Compound, Space group, System, Functional, Remark, Result, measured
ordered Ta0.5Nb0.5SbO5, "Amm2, no. 38", -, DFT-PBEsol, -, effective mass of electrons 0.98 m_e, -
GeSi2, I41/amd, -, DFT-PBEsol, doubtful: two programs disagree under PBEsol, κ_L along the c axis at 300 K 41.62 W/m-K; lattice thermal conductivity (κ_xx + κ_yy + κ_zz)/3 at 300 K with one isotope per element 64.51 W/m-K, -
Al2As2InSb, "Pm, no. 6", at the lattice parameters of GaAl2As2Sb, DFT-r2SCAN, -, lowest optical phonon frequency at Γ (imaginary shown as negative) 22.43 cm⁻¹, -
Pt5Sn, P-1, -, PET-OMAD-S (machine-learned potential), -, highest zone-center phonon frequency of the computed cell 180.8 cm⁻¹, -
ordered Ba1.5Sr0.5Ag2Te3, "Cm, no. 8", -, r2SCAN+SOC, doubtful: it includes the strain energy of another functional's geometry, E_form -1.22 eV/atom, -
In2Rh, "I4/mcm, no. 140", -, r2SCAN+rVV10, -, mean density of states in a window of roughly ±0.4 eV centred on E_F 0.462 states/eV per atom, -
Cd3GaIn2P3Se3, "Cm, no. 8", at a pressure of 3 GPa, HISS+SOC, -, lowest optical phonon frequency at Γ (imaginary shown as negative) 46.52 cm⁻¹, -
Fe3Mn2NiPt6, "C2/m, no. 12", -, MACE-MPA-0 (machine-learned potential), not the ground state, E_form -0.27 eV/atom, -
Ge2O8TaY, "I-4m2, no. 119", -, DFT-PBEsol, -, volume 11.8 Å3/atom, -
Br3CsGa, "C2/m, no. 12", -, DFT-PBEsol, -, effective mass of electrons 0.60 m_e, -
At6F3LaSc2, "Cm, no. 8", -, DFT-r2SCAN, doubtful: it includes the strain energy of another functional's geometry, E_form -2.38 eV/atom, -
Ni2PdSn4, "R-3m, no. 166", at a pressure of 16 GPa, DFT-PBEsol, -, volume 16.9 Å3/atom, -
Ag2InGaSeTe3, P1, at 4 GPa, HISS+SOC, -, volume 28.5 Å3/atom, -
Al2TeSe, C2, -, DFT-PBEsol, -, E_form -0.32 eV/atom, -
AgSbSn, "F-43m, no. 216", -, DFT-PBEsol, -, E_form 0.03 eV/atom, -
BiMgO3, "R-3, no. 148", under biaxial strain of +2% in the (10-10) plane, HISS, without LO-TO splitting, ω_max(Γ) 642 cm⁻¹, -
S2Se2SnV, "P-3m1, no. 164", -, HSE06+D3(BJ), doubtful, calculated bandgap energy 0.38 eV, -
InLuO7Si2, "C2, no. 5", -, DFT-r2SCAN, -, lowest optical phonon frequency at Γ (imaginary shown as negative) 98.48 cm⁻¹; average electronic part of the relative permittivity 3.168; mean long-wavelength refractive index 1.780, -
Br4Cs2Pb, "C2/m, no. 12", under biaxial strain of +2% in the (010) plane, DFT-HSE06, -, calculated bandgap energy 3.84 eV, -
RuAlO4, P21/c, -, CHGNet 0.3.0 (machine-learned potential), -, lowest optical phonon frequency at Γ (imaginary shown as negative) 133.7 cm⁻¹, -
CoFeGaRh, "Pmmm, no. 47", -, DFT-HSE06, -, volume 12.9 Å3/atom, -
trimanganese silicide, "P4/mmm, no. 123", -, DFT (LDA), "doubtful: the cells may be in different spin or electronic states, so their differences needn't come from the stated change", largest on-site spin moment 1.062 Bohr magnetons, "Mn3Si (Fm-3m): ordered moment 1.72 μB (single crystal, for Mn, single-crystal neutron diffraction)"
AgInS5Zn3, "P1, no. 1", -, DFT-HSE06, -, calculated bandgap energy 2.45 eV, -
ordered In1.5Ga0.5NAs, "P3m1, no. 156", -, mBEEF, -, volume 20.3 Å3/atom, -